compound; symmetry; system; method; remark; E_vac − E_CBM [eV]; experimental value
rocksalt CaSe (110); Fm-3m, no. 225; 10.5 Å film; revTPSS; -; 2.43; CaSe (Fm-3m): electron affinity = 2.32 eV (temperature dependence of conductivity and thermionic emission)
FeOCl-type TiNBr; -; two-dimensional crystal, 2 layers; LDA; -; 5.90; -
3R-MoSe2; R3m, no. 160; two-dimensional crystal, 3 layers; LDA; doubtful; 4.35; -
Ga3In3Se2Te4; Cm, no. 8; two-dimensional crystal, 1 layer; LDA; doubtful; 4.20; -
alpha-cristobalite SiO2; P41212; (001) surface, 7.1 Å film; HSE06@PBE; -; 4.07; SiO2 (amorphous): electron affinity = 0.9 eV (300 K, approximate)
GeSc2Se2Te2; Imm2; (100) surface, 8.3 Å film; PBE; -; 4.04; -
SnPb3O4; I4mm; sheet, 2 layers; rev-vdW-DF2; doubtful; 3.43; -
ordered Hf0.5Zr0.5C (10-10); R-3m, no. 166; 3.8 Å film; PBE; -; 3.26; -
ordered Cd0.8Hg0.2Te (11-20); R3m, no. 160; 4.6 Å film; PBEsol; -; 3.48; -
ordered Hf0.8Zr0.2Se2; C2/m, no. 12; two-dimensional crystal, 1 layer; rev-vdW-DF2; -; 5.21; -
CsCl-type CsH (110); -; 13.6 Å film; PBE; -; 0.77; -
Ga6AsP2Sb3 (10-10); P31m, no. 157; 12.5 Å film; LDA; -; 4.30; -
CrSBr; Pmmn, no. 59; two-dimensional crystal, 1 layer; LDA; -; 5.76; -
hexagonal Gd2O3 (0001); P-3m1, no. 164; 11.7 Å film; PBEsol; -; 2.86; Gd2O3 (Ia-3): electron affinity = 2.5 eV
NbLaBa2O6 (010); C2/m, no. 12; 12.3 Å film; PBEsol; -; 1.77; -
GaIn2As3 (100); I-4m2, no. 119; 6.2 Å film; PBEsol+D3; -; 4.64; -
SnGeSeTe (11-20); R3m, no. 160; 10.6 Å film; vdW-DF-C09; -; 4.12; -
tetragonal GeS2 (110); I-42d, no. 122; 13.8 Å film; PBEsol+D3(BJ); -; 4.64; -
Na3Cl2Br (11-20); P-6m2, no. 187; 6.0 Å film; HSE06; -; 1.95; -
Ge2PBr; -; two-dimensional crystal, under +2% of biaxial strain in its plane; PBEsol; -; 4.51; -
Ti2N2O (010); Cmc2_1, no. 36; 12.0 Å film; PBEsol; -; 2.64; -
GdCl3; P63/m; (0001) surface, 8.1 Å film; r²SCAN; -; 4.44; -
Na2BaS2 (11-20); P-3m1, no. 164; 9.1 Å film; HSE06@PBE; -; 1.71; -
zinc-blende ZnSe; F-43m; (110) surface, 6.1 Å film; PBEsol+D3(BJ); -; 3.82; electron affinity = 4.12 eV ((110) face, photoemission ionisation energy minus band gap)
YLu2N3 (010); Immm, no. 71; 4.8 Å film; PBEsol; -; 2.31; -
ordered Sn0.5Si0.5C (10-10); P6_3mc, no. 186; 5.8 Å film; PBE; -; 4.22; -
GeSb2Te4; R3m, no. 160; two-dimensional crystal, 1 layer; r²SCAN; doubtful; 4.69; -
BaPbSn2F8; C2/m; sheet, 1 layer; rev-vdW-DF2; -; 1.95; -
ordered In0.5Ga0.5Sb (100); Pmn2_1, no. 31; 8.9 Å film; PBEsol; -; 3.84; -
InGaN2; -; (11-20) film, about 8 Å thick (on the ordered crystal's own axes); HSE06@PBE; -; 4.45; -
Pt2HfS6; C2/m, no. 12; two-dimensional crystal, 1 layer; PBE; -; 4.82; -
Si5C (100); I-4m2, no. 119; 3.6 Å film, hydrogen-capped; PBEsol; -; 3.48; -